First-principles data

[PET-OMat-S (machine-learned potential)] Ta-Ni compound TaNi3 (Pmmn, orthorhombic), uniaxially strained by -2.4% along [001]: E_strain = 5.875 meV per atom, axial stress under uniaxial loading (tensile positive) = -6.421 GPa
[LAK] Mo-Ir compound Mo3Ir (Pmm2, orthorhombic), lattice parameters set to Ru3Ir values: density of states within about 0.2 eV of the Fermi energy = 0.913 states/eV per atom
[PBE+D3(BJ)] W2Se3S (Cm, monoclinic), (100) in-plane biaxial strain of +1.5%: directionally averaged hole effective mass (harmonic mean) = 0.707 m_e, E_strain = 6.291 meV per atom, mean in-plane stress (negative in compression) = 3.482 GPa
[PBEsol] Hf-Ta-Ni compound HfTaNi6 (P-6m2, hexagonal), (11-20) in-plane biaxial strain of +2%: density of states within about 0.2 eV of the Fermi energy = 0.467 states/eV per atom, E_strain = 11.69 meV per atom, mean in-plane stress (negative in compression) = 7.788 GPa
[LDA] Ru-Pd-Zn compound RuPdZn2 (Pmm2, orthorhombic): compression modulus = 202 GPa
[PET-MAD-S 1.6 (machine-learned potential)] hafnium zirconium oxide HfZrO4 (P21/m, monoclinic), -1.5% biaxial strain in (010), no Poisson relaxation: E_strain = 6.728 meV per atom, mean in-plane stress (negative in compression) = -6.674 GPa
[PBE] tetragonal YOCl (P4/nmm), +4.5% biaxial strain in the (110) plane: volume per atom = 18.4 Å³ per atom; vs measured: unstrained YOCl (P4/nmm): volume 16.75 Å³/atom (diffraction)
[PBE] zirconium niobium nitride ZrNb7N8 (C2/m, monoclinic): density of states within about 0.4 eV of the Fermi energy = 0.378 states/eV per atom